Crystal, Space group, Case, Functional, V/N [A^3/atom], measured
SnSi3C2Ge2, Pm, at 15 GPa, PBEsol, 14, -
Sb2S3, R-3m, -, LDA, 23, Sb2S3 (Pnma): volume 24.25 Å³/atom (diffraction)